DFT results

cinnabar-type mercury telluride; PET-MAD-S 1.6 (machine-learned potential); volume: 33.3 Å³/atom; vs lab value: HgTe (F-43m): volume = 33.70 Å³/atom (diffraction)
Cr2Ge2HgRb3 in #59; PBE; lattice constant a: 7.318 Å; lattice constant b: 12.51 Å; lattice constant c: 6.540 Å
CNNb2 in #59; PET-OMat-S (machine-learned potential); volume: 11.3 Å³/atom
InScO3 in C2/m; HSEsol; calculated band gap: 4.48 eV